Calculated properties

Q: What does r2SCAN+rVV10 give for BeCdSe2 [No. 122]?
A: The theoretical bandgap energy is 2.32 eV.

Q: What does HSE give for O9Si2Sr6Te [No. 225]?
A: The volume per atom is 18.4 A^3/atom.

Q: What does r2SCAN+rVV10 give for CaMgN4Sn2 [No. 166]?
A: The E_form is -0.60 eV atom⁻¹.

Q: What does r²SCAN give for Fe2Pt7 [P-31m]?
A: The E_form is -0.22 eV atom⁻¹.

Q: What does r2SCAN+rVV10 give for BGe4RbSe10 [No. 82]?
A: The volumetric mass density is 3.57 g/cm^3 and the cohesive energy of the solid is 3.54 eV atom⁻¹.

Q: What does r²SCAN give for CsCl-type HfPd?
A: The B0 is 163 GPa.

Q: What does r²SCAN give for AuLu4O36Ta11 [No. 2]?
A: The B0 is 154 GPa.

Q: What does r²SCAN give for AgCr2F7 [No. 2]?
A: The net spin moment is 0.00 μ_B/atom.

Q: What does r²SCAN give for the (10-12) facet of CoMnSb2 [No. 164]?
A: The WF is 4.62 eV.

Q: What does r2SCAN+rVV10 give for Bi4O8TeY2 [No. 65]?
A: The shear modulus μ is 34 GPa and the modulus of elasticity is 84 GPa.

Task: estimate the r2SCAN+rVV10 result for the (101) surface of In2GeS4 [Imma].
Answer: surface energy per unit area 0.44 J m-2

Q: What does r²SCAN give for AlCoGeO5 [No. 2]?
A: The E_form is -2.10 eV atom⁻¹.

Task: estimate the r²SCAN result for Sc3Mn18Sn19 [Cm].
Answer: volume per atom 20.4 A^3/atom

Task: estimate the r²SCAN result for Al3Na [No. 194].
Answer: E_form 0.05 eV atom⁻¹

Q: What does r²SCAN give for the (100) facet of Al4Au3Pd3Zn2 [No. 1]?
A: The surface energy per unit area is 1.22 J m-2.

Task: estimate the r2SCAN+rVV10 result for a neutral Hg vacancy in Cd2Hg2Se3Te [No. 5] (μ_Hg at the Hg-rich limit).
Answer: energy of formation 1.84 eV

Task: estimate the r2SCAN+rVV10 result for anti-Ruddlesden–Popper Ca4As2O [I4/mmm].
Answer: volumetric mass density 3.47 g/cm^3, formation energy with respect to competing phases -54 meV atom⁻¹ and cohesive energy of the solid 4.53 eV atom⁻¹

Task: estimate the HSE result for Ca3HfO7Sn [No. 9].
Answer: theoretical bandgap energy 5.06 eV

Task: estimate the r2SCAN+rVV10 result for SSn [No. 186].
Answer: volumetric mass density 4.58 g/cm^3, formation energy with respect to competing phases 116 meV atom⁻¹ and cohesive energy of the solid 3.68 eV atom⁻¹
In the lab, SSn (Pnma) shows a cohesive energy of 682 kJ/mol (heats of formation). In the lab, SSn (herzenbergite, Pnma) shows a density of 5.22 g/cm³.

Task: estimate the r2SCAN+rVV10 result for MgO3Pd [No. 148].
Answer: theoretical bandgap energy 2.00 eV

Q: What does HSE give for HfLi2MgN4Zr [No. 156]?
A: The theoretical bandgap energy is 1.14 eV.

Task: estimate the HSE result for CdAl2SiP4 [Pmn21].
Answer: theoretical minimum vertical gap between the valence and conduction bands 2.63 eV and theoretical Eg^SOC 2.40 eV

Q: What does r²SCAN give for BaCu4KNaO8 [No. 59]?
A: The theoretical minimum vertical gap between the valence and conduction bands is 1.39 eV.

Q: What does r2SCAN+rVV10 give for Bi2NiO14Se2Te [No. 163]?
A: The net spin moment is 0.00 μ_B/atom.

Q: What does r2SCAN+rVV10 give for BN [R3m]?
A: The volume per atom is 5.9 A^3/atom.
In the lab, BN (F-43m) shows a volume of 5.91 Å³/atom (diffraction).

Task: estimate the r²SCAN result for Ca2KO10Ta3 [No. 2].
Answer: elongation of the equilibrium crystal habit 1.04, Wulff shape flatness 2.99, proportion of the equilibrium particle surface occupied by the dominant facet type 61 %, ⟨γ⟩_Wulff 0.63 J m-2, E_form (5 nm NP) -3.090 eV atom⁻¹ and Wulff crystal sphericity 0.72

Task: estimate the G0W0 with spin-orbit coupling result for Sr7Si21N32 [Pm].
Answer: theoretical bandgap energy 4.31 eV

Q: What does r2SCAN+D4 give for Bi16Se3 [No. 166]?
A: The E_form is -0.10 eV atom⁻¹.

Q: What does r2SCAN+rVV10 give for Ga2Se5 [No. 12]?
A: The volumetric mass density is 5.10 g/cm^3, the formation energy with respect to competing phases is 33 meV atom⁻¹ and the cohesive energy of the solid is 3.26 eV atom⁻¹.

Task: estimate the r²SCAN result for FN5Sc6 [No. 12].
Answer: E_form -2.31 eV atom⁻¹

Q: What does r²SCAN give for the (010) facet of O15Pb5Ti4Zr [No. 35]?
A: The surface energy per unit area is 1.07 J m-2.

Task: estimate the r²SCAN result for Ga2SeS [P63mc].
Answer: volumetric mass density 4.32 g/cm^3, formation energy with respect to competing phases 11 meV atom⁻¹ and cohesive energy of the solid 3.50 eV atom⁻¹